Sr$_{2}$RuAlO$_{6}$ [Fm$\bar{3}$m, No. 225]; LDA (VWN) (remark: not the ground state); density of states within about 0.2 eV of the Fermi energy: 0.519 states/eV per atom; spin polarisation near the Fermi level: -3.39 %; maximum local spin moment: 0.822 μB
Pd$_{2}$RhAl [P4/mmm, No. 123]; HISS (remark: without LO-TO splitting); ω$_{max}$(Γ): 255 cm-1
diamond-cubic germanium, at 2 gigapascals; MS1; volume per atom: 22.3 Å³/atom; vs expt.: Ge (Fd-3m) at ambient pressure: volume 22.63 Å³/atom (298 K, diffraction)
perovskite lanthanum lutetium oxide, +2% biaxial (001) strain at constant perpendicular cell length; PET-MAD-S 1.6 (machine-learned potential); total energy per atom referenced to zero strain: 10.50 meV/atom; ⟨σ$_{∥}$⟩ (tension positive): 5.572 GPa
MgHgZn$_{2}$Se$_{4}$ [P3m1, No. 156]; PBEsol; second-order elastic constant C$_{13}$: 37.61 GPa; second-order elastic constant C$_{33}$: 100.5 GPa; second-order elastic constant C$_{44}$: 16.18 GPa; isotropic Poisson ratio (VRH): 0.344; polycrystalline longitudinal sound velocity: 3.790 km s⁻¹; isotropic aggregate V$_{S}$: 1.847 km s⁻¹
OsPdSb [F$\bar{4}$3m, No. 216]; HSE06; second-order elastic constant C$_{44}$: 64.26 GPa; isotropic Poisson ratio (VRH): 0.351; polycrystalline longitudinal sound velocity: 4.596 km s⁻¹; isotropic aggregate V$_{S}$: 2.200 km s⁻¹; Debye temperature from elastic wave velocities: 279.2 K
ZrNiCuAl [F$\bar{4}$3m, No. 216], under biaxial strain of -0.75% in the (001) plane; HSE06; lowest Γ-point phonon frequency excluding acoustic modes (imaginary reported as negative): 121.4 cm-1
AgCuZnPbTe$_{4}$ [I$\bar{4}$, No. 82]; r2SCAN; D$_{calc}$: 6.350 g/cc; average nearest-neighbor distance: 2.648 Å; lattice constant a: 6.331 Å; lattice parameter c: 12.45 Å; average Pb-site bond length (4 nearest neighbors): 2.942 Å
HfPdAgIn [F$\bar{4}$3m, No. 216]; PET-OMAD-S (machine-learned potential); G$_{VRH}$: 33.56 GPa; Hill Young's modulus E$_{H}$: 92.84 GPa; second-order elastic constant C$_{11}$: 147.4 GPa; second-order elastic constant C$_{12}$: 125.3 GPa; second-order elastic constant C$_{44}$: 67.57 GPa; isotropic Poisson ratio (VRH): 0.383
Ga$_{2}$Se$_{2}$Te [I4$_{1}$md, No. 109], -1% strain applied along the [001] axis; B3PW91; calculated direct band gap: 2.991 eV
ZrSeTe [C2/m, No. 12], -0.8% strain applied along the [100] axis; r²SCAN+rVV10; density of states within about 0.2 eV of the Fermi energy: 0.080 states/eV per atom; total energy per atom referenced to zero strain: 0.159 meV/atom; uniaxial tensile stress (negative in compression): -0.247 GPa
beta-CsSiH$_{3}$; r2SCAN; E$_{form}$: -0.21 eV per atom
InGaAlP$_{3}$ [P6$_{3}$mc, No. 186]; PBEsol (remark: doubtful: two programs disagree under PBEsol); E$_{form}$: -0.36 eV per atom
Lu2CrO6 [I-42m]; PBEsol; hole conductivity effective mass (directional harmonic mean): 2.106 m0; G$_{VRH}$: 40.65 GPa; Hill Young's modulus E$_{H}$: 111.4 GPa; second-order elastic constant C$_{11}$: 192.0 GPa; second-order elastic constant C$_{12}$: 120.1 GPa
K$_{3}$Cu$_{3}$As$_{2}$ [R$\bar{3}$m, No. 166]; PET-OMAD-S (machine-learned potential); lowest Γ-point phonon frequency excluding acoustic modes (imaginary reported as negative): 55.83 cm-1
Cu$_{2}$SnSSe$_{2}$ [Cmc2$_{1}$, No. 36]; HSE06; calculated band gap E$_{g}$: 0.49 eV
TaSi$_{2}$C$_{3}$ [P3m1, No. 156]; PBEsol; density of states within about 0.2 eV of the Fermi energy: 0.405 states/eV per atom
NbO [Pm-3m], +2% biaxial strain in the (110) plane; HSEsol+SOC; volume per atom: 12.4 Å³/atom; vs expt.: unstrained NbO (Pm-3m): volume 12.44 Å³/atom (diffraction)
ordered Ga$_{0.625}$Al$_{0.375}$P [R3m, No. 160]; PBEsol; volume per atom: 20.2 Å³/atom
VRh$_{3}$ [R$\bar{3}$m, No. 166]; vdW-DF-C09; calculated band gap E$_{g}$: 0.00 eV
Ge5Si [I-4m2], -0.8% biaxial strain in the (001) plane; GFN1-xTB (tight binding); volume per atom: 23.7 Å³/atom
ZrTaNb4N6 [P-6m2]; r2SCAN; electrical resistivity at 300 K: 32.3 μΩ·cm
Tl2GeClBr3 [Immm]; PBEsol; conduction-band effective mass: 0.14 m0
RbScO2 [P63/mmc], +1% uniaxial strain along [1-100]; PET-OMAD-S (machine-learned potential) (remark: without LO-TO splitting); ω$_{max}$(Γ): 590 cm-1